{"compound": "L10 iron platinum", "system": "under biaxial strain of +0.5% in the (001) plane", "method": "SCAN", "average volume per atom [A^3/atom]": 13.5, "experiment": "unstrained FePt (P4/mmm): volume = 13.70 Å³/atom (diffraction)"}
{"compound": "WTa3S8", "space_group": "Cmmm", "method": "GGA-PBEsol", "average volume per atom [A^3/atom]": 19.3}